compound & symmetry & case & functional & remark & result & experiment \\
\hline
TiGe & F-43m & - & HSEsol & - & calculated smallest valence-to-conduction band gap at the same k-point 0.635 eV & - \\
Ta2NbCo9 & P4/mmm, no. 123 & at a pressure of 10 GPa & DFT (PBEsol) & - & near-Fermi-level density of states (DOS, window half-width ≈ 0.4 eV) 0.992 states/eV per atom & - \\
MoBr3 & P63/mcm & - & DFT-LDA & - & calculated band gap 0.00 eV & - \\
GaAlSb2 & R3m, no. 160 & - & AM05 & doubtful: the gap is so narrow that the bands may be inverted & CBM effective mass 0.03 m₀ & - \\
zinc-blende niobium nitride & F-43m, no. 216 & - & DFT-LDA & - & near-Fermi-level density of states (DOS, window half-width ≈ 0.2 eV) 0.660 states/eV per atom; mean Fermi velocity ⟨vF⟩ 3.810 10⁵ m/s; energy relative to the rock-salt phase 360.2 meV per atom & - \\
InSbSeTe2 & - & isolated sheet & DFT (PBEsol) & doubtful: it includes the strain energy of another functional's geometry & E_form -0.22 eV per atom & - \\
La3AlP & Pm-3m, no. 221 & - & DFT (PBEsol) & - & cell volume per atom 33.4 Å^3/atom & - \\
W3Mo4 & R3m & +1.5% uniaxial strain along [0001] & EAM (force field) & - & strain energy 3.610 meV per atom; uniaxial tensile stress (negative in compression) 4.797 GPa & - \\
Cu (copper) & - & - & r2SCAN meta-GGA & - & cell volume per atom 11.4 Å^3/atom & volume 11.81 Å³/atom (diffraction) \\
Ge2Si3C5 & P3m1 & - & SCAN & - & calculated smallest valence-to-conduction band gap at the same k-point 3.617 eV & - \\
SnSe (tin selenide) & - & isolated sheet & HSE06@PBE & - & calculated band gap 1.09 eV & - \\
Cd2GeSiO6 & R3, no. 146 & +2.4% strain along the [0001] axis, no transverse cell relaxation & r2SCAN meta-GGA & - & min. optical phonon freq. at Γ (imag. as negative) 108.7 cm-1; average electronic part of the relative permittivity 4.058; n_avg (long-wavelength limit, mean over directions) 2.014; double refraction (ne − no) 0.080 & - \\